First-principles data

Nb2CCl2 (space group R-3m) by optB86b-vdW -> formation enthalpy -1.09 eV per atom
CrCl2 (space group P21/c) by r2SCAN+rVV10 -> formation enthalpy -1.44 eV per atom [experimental value: CrCl2 (Pnnm): formation enthalpy = -395 kJ/mol (standard enthalpy)]
Sr2CoSbO6 (space group P-1) by r2SCAN meta-GGA -> formation enthalpy -2.23 eV per atom
Zr2PbC MAX phase by r2SCAN meta-GGA -> formation enthalpy -0.80 eV per atom
Ir2ZnB2 (space group I4/mmm) by DFT (PBE) -> formation enthalpy -0.30 eV per atom
Zn2Sb2O7 (space group Fd-3m) by r2SCAN meta-GGA -> formation enthalpy -1.47 eV per atom
Cs2Al2Si3O10 (space group Fdd2) by r2SCAN meta-GGA -> formation enthalpy -3.04 eV per atom
CsCl-type YMg by r2SCAN meta-GGA -> formation enthalpy -0.11 eV per atom [experimental value: formation enthalpy = -25.2 kJ/mol (powder)]
FeB-type YPt (space group Pnma) by r2SCAN+rVV10 -> formation enthalpy -1.32 eV per atom [experimental value: formation enthalpy = -208 kJ/mol (powder, direct synthesis calorimetry at 1473 K)]
HfPdPb (space group Amm2) by r2SCAN+rVV10 -> formation enthalpy -0.37 eV per atom
Ba2PdH (space group I41/amd) by r2SCAN meta-GGA -> formation enthalpy -0.48 eV per atom
ScGaO3 (space group P63/mmc) by r2SCAN meta-GGA -> formation enthalpy -2.96 eV per atom
Rb2CaMgCl6 (space group P-3m1) by r2SCAN+rVV10 -> formation enthalpy -2.43 eV per atom
C15b ZrNi5 by DFT (PBE) -> formation enthalpy -0.33 eV per atom [experimental value: formation enthalpy = -209.9 kJ/mol (powder, calorimetry)]
defect chalcopyrite HgIn2Te4 by r2SCAN+rVV10 -> formation enthalpy -0.38 eV per atom
ScNi4Ga2 (space group P42/mnm) by DFT (PBE) -> formation enthalpy -0.43 eV per atom